Simulation summary

2H delafossite CuAlO₂, biaxially strained by -1.2% in the (0001) plane / GGA-PBEsol (remark: without LO-TO splitting) / highest optical phonon frequency at Γ: 849 cm⁻¹ [measured: unstrained CuAlO2 (rhombohedral delafossite, R-3m): highest zone-centre phonon = 767.2 cm⁻¹ (Raman spectroscopy)]
Ba-I / GGA-PBE / V/N: 63.9 Å3/atom [measured: volume = 63.44 Å³/atom (300 K, diffraction)]
HfZrGeO6 (P3m1) / SevenNet-0 (machine-learned potential) (remark: without LO-TO splitting) / highest optical phonon frequency at Γ: 591 cm⁻¹
FeNi3B2 (Fmm2) / GGA-PBE / ΔHf: -0.25 eV per atom
monoclinic Sc₂BiFeO₆ (Cm) / HSE / calculated band gap: 3.17 eV
HfZrSn₂Se₈, sheet, ε = +2.4% along the shortest lattice translation, zero transverse strain / optB88-vdW / energy relative to the unstrained structure: 4.619 meV atom⁻¹ / 2D uniaxial stress σ (positive in tension): 1.324 N/m
monoclinic K₂TaNbO₆ (Pm), biaxially strained by -2.25% in the (001) plane / r²SCAN / V/N: 12.7 Å3/atom
zinc-blende SiGe / GGA-PBEsol (remark: doubtful: the k-points may have missed a band edge, or a crossing of bands) / average electron effective mass: 0.27 mₑ
orthorhombic Ta₃Mo₂ (Fmmm), cell parameters taken from W₃Mo₂ / GGA-PBEsol / nearest-neighbor distance averaged over all atoms: 2.677 Å / mean Ta-site bond distance (CN = 8): 2.746 Å
rhombohedral HfNb₄C₂N₃ (R3m) / GGA-PBE / density of states within about 0.2 eV of the Fermi energy: 0.324 states/eV per atom
tetragonal Ru₂IrNi₂Al₅ (P4mm), biaxially strained by +2.25% in the (001) plane / MACE-MPA-0 (machine-learned potential) / V/N: 13.4 Å3/atom
orthorhombic YRe₂SiC (Cmcm) / optB86b-vdW / density of states within about 0.2 eV of the Fermi energy: 0.451 states/eV per atom
monoclinic LiNbO₂S (Cc), biaxially strained by +1.5% in the (001) plane / GGA-PBEsol / d_max from Nb to its first coordination shell: 2.186 Å / (001) out-of-plane strain: -1.408 %
SnS, sheet, +1.5% in-plane biaxial strain / r²SCAN (remark: doubtful: it relaxed to a cell whose proportions differ from the given one's by over 8%) / conduction band minimum below the vacuum level: 3.06 eV
wurtzite CuCl (P6₃mc), under uniaxial strain of -1.6% in the [11̄00] direction / GGA-PBE / calculated band gap: 0.57 eV [measured: unstrained CuCl (F-43m): band gap = 3.4 eV (0 K)]
cubic Ba₂ZrTiO₆ (Fm3̄m), biaxially strained by +3% in the (001) plane / PET-OMAD-S+D3(BJ) (machine-learned potential) / V/N: 13.8 Å3/atom
rhombohedral ReSSe (R3m) / r²SCAN+D3(BJ) (remark: doubtful) / cell length a: 3.216 Å / cell length c: 18.88 Å
cubic Hf₄Co₇Ge₆ (Im3̄m), biaxially strained by -3% in the (001) plane / PET-MAD-S 1.6 (machine-learned potential) / energy relative to the unstrained structure: 27.64 meV atom⁻¹ / average in-plane stress (tensile positive): -11.17 GPa
trigonal Hf₂NbN₃ (P3̄m1) / PW91 / density of states within about 0.2 eV of the Fermi energy: 0.320 states/eV per atom
y-Y₂Si₂O₇ / revPBE / average electron effective mass: 0.49 mₑ
cubic CoFe (Pm3̄m), under uniaxial strain of +2% in the [111] direction / GGA-PBEsol / V/N: 11.1 Å3/atom [measured: unstrained CoFe (Pm-3m): volume = 11.66 Å³/atom (diffraction)]
AgCuAl2 (Imm2) / GGA-PBE / V/N: 15.4 Å3/atom
TaMo3C4 (Cmmm), on the lattice of TaNb3C4 / GGA-PBE / nearest-neighbor distance averaged over all atoms: 2.239 Å / mean Mo-site bond distance (CN = 6): 2.240 Å
hexagonal ScN (P6₃/mmc), starting from the P63/mmc structure / r²SCAN (remark: doubtful: it includes the strain energy of another functional's geometry) / total energy with respect to the NaCl-type structure: 283.3 meV atom⁻¹